First-principles data

With PBEsol, we obtain for TiZrHfSiO$_8$ (P2, monoclinic) (under biaxial strain of -1% in the (100) plane) (remark: doubtful) a direction-averaged hole mass m$_h$ (harmonic mean) of 2.705 mₑ.

Calculations on HfO$_2$ (P4$_2$/nmc, tetragonal) (-1% uniaxial deformation along [001]) with PET-OMat-S (machine-learned potential) (remark: without LO-TO splitting) yield a maximum zone-center phonon frequency (no LO-TO splitting) of 657 cm-1. Measurements on unstrained HfO2 (P21/c) find a highest zone-centre phonon of 773 cm⁻¹ (Raman scattering).

With LDA, we obtain for Ti$_2$SrBaO$_6$ (Pmm2, orthorhombic) (under an applied pressure of 6 GPa) a cell volume per atom of 12 Å³/atom.

With PET-MAD-S 1.6 (machine-learned potential), we obtain for CoFe$_2$ (R32, rhombohedral) (under biaxial strain of -1.5% in the (0001) plane) a cell volume per atom of 10 Å³/atom.

With PBE, we obtain for Mo (Im-3m, cubic) (+1.2% uniaxial deformation along [111]) a cell volume per atom of 16 Å³/atom. In experiments on unstrained Mo (Im-3m), the volume is 15.59 Å³/atom (diffraction).

Calculations on In$_2$TeS (R-3m, rhombohedral) (under an applied pressure of 1.5 GPa) with PBEsol yield a cell volume per atom of 25 Å³/atom.

Calculations on Ni$_2$FeMn (I-4m2, tetragonal) (uniaxial [100] strain of +1.5%, laterally clamped) with MEAM (force field) (remark: not the ground state) yield a strain energy of 1.738 meV/atom and a uniaxial stress (tension positive) of 3.169 GPa.

Calculations on W$_4$SeS$_7$ (Cm, monoclinic) (under biaxial strain of -2% in the (100) plane) with r2SCAN+D3(BJ) yield a direction-averaged hole mass m$_h$ (harmonic mean) of 0.761 mₑ, a strain energy of 15.09 meV/atom and an average of the two in-plane principal stresses (tension taken as positive) of -6.623 GPa.

Calculations on Sr$_2$CsAsI$_2$ (P-6m2, hexagonal) with HSE06@PBE yield a calculated direct band gap of 1.279 eV.

Calculations on Al$_2$GaN$_3$ (P3m1, trigonal) (+1% uniaxial deformation along [0001]) with r2SCAN+D3(BJ) yield an electron band mass of 0.26 mₑ.

Calculations on PbZnLa$_6$C$_2$ (P4/mmm, tetragonal) with PBEsol yield an average DOS within approximately ±0.2 eV of the Fermi level of 0.909 states/eV per atom.

Calculations on monoclinic Cd₄SSeTe₂ (Pm) (+3% equibiaxial strain in (001)) with PET-OMat-S (machine-learned potential) yield a cell volume per atom of 33 Å³/atom.